CuAg3Si2Se6 in #1 was studied in HSE06 hybrid DFT, where its computed smallest direct gap equals 1.770 eV.
In experiments on CaO (phase not stated), the smallest direct gap is 6.93 eV (85 K, from exciton states). Within HSE06 hybrid DFT, CaO (burnt lime) in #194 is found to have a computed smallest direct gap of 4.425 eV.
Within DFT (PBEsol), NiAgGaAl in #216 is found to have an energy of formation of -0.18 eV/atom.
AgInS2 (silver indium disulfide) in #31 was studied in r2SCAN+D3(BJ)-ATM, where its energy of formation equals -0.54 eV/atom.
Within DFT (PBEsol), SnSiGe2 in #6 (+1% uniaxial strain along [010]) is found to have a density of states within about 0.2 eV of the Fermi level of 0.047 states/eV per atom, an energy relative to the unstrained cell of 0.719 meV/atom and a uniaxial stress, positive in tension of 0.938 GPa.
When Li2Ga (Cmcm) is measured, the volume is 15.83 Å³/atom (diffraction). Li2Ga in #63 was studied in OFR2, where its volume equals 14.9 Å³/atom.
Within DFT-LDA, Sc2In3Ga3N8 in #156 is found to have a computed band gap of 0.62 eV.
Pt4NiHg in #123 was studied in GAM, where its density of states within about 0.4 eV of the Fermi level equals 1.078 states/eV per atom, its spin polarisation near the Fermi level equals -36.96 % and its largest spin moment on one atom equals 0.933 μB.